formula	symmetry	system	functional	result	measured
Zn$_{2}$BeMgS$_{4}$	I$\bar{4}$2m	-	DFT (PBEsol)	V/N 18.6 Å³/atom	-
Cd$_{6}$S$_{2}$SeTe$_{3}$	P3m1	ε = +2% along [0001], all other strain components zero	DFT (PBEsol)	E$_{strain}$ 2.415 meV/atom; stress along the uniaxial loading direction (positive for tension) 1.493 GPa	-
Ga$_{5}$As$_{2}$Sb$_{3}$	I$\bar{4}$m2	uniaxial strain ∥ [110]: +0.8%	GAM	V/N 28.9 Å³/atom	-
CuCoO$_{4}$	I4$_{1}$md	at p = 16 GPa	MS0	electronic density of states near the Fermi level (within about 0.4 eV) 0.416 states/eV per atom; spin polarization near E$_{F}$ -35.64 %; largest on-site spin moment 0.676 μB	-
MoTa$_{4}$HfSi$_{4}$	P4/m	-	MACE-MPA-0 (machine-learned potential)	V/N 15.4 Å³/atom	-
Mo$_{2}$V$_{7}$	C2/m	under biaxial strain of +2.25% in the (100) plane, other dimensions fixed	DFT (PBEsol)	electronic density of states near the Fermi level (within about 0.2 eV) 1.387 states/eV per atom; E$_{strain}$ 19.05 meV/atom; ⟨σ$_{∥}$⟩ (tension positive) 9.866 GPa	-
Sn$_{2}$BaO$_{5}$	C2/m	-	DFT (r2SCAN)	theoretical E$_{g}$ (direct) 2.293 eV	-
LiLuPdGe	F-43m	-	hybrid DFT (HSE06)	CBM effective mass 0.28 mₑ	-
A15 PtMo$_{3}$	-	at p = 10 GPa	DFT (PBEsol)	V/N 14.7 Å³/atom	PtMo3 (Pm-3n) at ambient pressure: volume 15.50 Å³/atom (diffraction)
Fe4Ir2GaSn	P-4m2	on the lattice of Fe4Ir2GaGe	DFT (r2SCAN)	speed of sound (shear waves, polycrystal) 2.159 km/s; Debye temperature from elastic constants 309.6 K	-
AlRh$_{2}$Ta	P4/mmm	-	BEEF-vdW	lowest zone-center optical phonon frequency (negative if imaginary) 127.5 cm⁻¹	-
Ni$_{2}$CrCd$_{5}$O$_{8}$	P4/mmm	-	DFT (r2SCAN)	electronic density of states near the Fermi level (within about 0.4 eV) 0.131 states/eV per atom; spin polarization near E$_{F}$ -29.39 %; largest on-site spin moment 2.714 μB	-
NbMoInC	P-3m1	-	DFT (r2SCAN)	electronic density of states near the Fermi level (within about 0.2 eV) 0.502 states/eV per atom; G$_{H}$ 94.22 GPa; modulus of elasticity (Hill average) 238.9 GPa; single-crystal elastic constant C11 279.6 GPa; single-crystal elastic constant C12 87.50 GPa; single-crystal elastic constant C13 131.0 GPa	-
C5H8Te3	C2/c	at 4 GPa	HSE06+D3	theoretical band-gap energy 1.03 eV	-
Sn$_{3}$Hf$_{2}$S$_{4}$Se$_{6}$	P3m1	under biaxial strain of -0.75% in the (0001) plane	r²SCAN+D3(BJ)	CBM effective mass 0.49 mₑ	-
Pd$_{4}$TiSc$_{3}$	I4/mmm	under biaxial strain of +2% in the (001) plane	DFT (PBEsol)	electronic density of states near the Fermi level (within about 0.2 eV) 0.973 states/eV per atom; E$_{strain}$ 4.972 meV/atom; ⟨σ$_{∥}$⟩ (tension positive) 2.514 GPa	-
NiPt$_{7}$Ge$_{4}$	C2/m	-	HSE03	electronic density of states near the Fermi level (within about 0.4 eV) 0.276 states/eV per atom	-
Cu$_{5}$Ag$_{2}$Al	C2/m	with the lattice vectors of AlNi$_{2}$Cu$_{5}$	DFT (PBEsol)	electronic density of states near the Fermi level (within about 0.2 eV) 0.284 states/eV per atom	-
YMg$_{4}$Na$_{3}$	P4/mmm	-	DFT (PBEsol)	V/N 27.7 Å³/atom	-
SnLa$_{2}$SrO$_{6}$	R3	under biaxial strain of +1% in the (0001) plane	DFT (PBEsol)	CBM effective mass 0.54 mₑ	-
NbHf$_{3}$C$_{2}$Si$_{2}$	P$\bar{3}$m1	P$\bar{3}$m1 configuration, 0% heteroatomic pairs	PET-MAD-S 1.6 (machine-learned potential)	energy relative to the P3m1 ordering 7.301 meV/atom	-
FeZr$_{5}$	C2/m	-	SG4	electronic density of states near the Fermi level (within about 0.2 eV) 1.165 states/eV per atom	-
Mo$_{2}$Cu$_{2}$O$_{7}$	P$\bar{1}$	-	PBE0-1/3	V/N 13.1 Å³/atom	-
Nb$_{6}$Ti$_{2}$Zr	C2/m	-	PET-OMat-S (machine-learned potential)	B$_{0}$ 131 GPa	-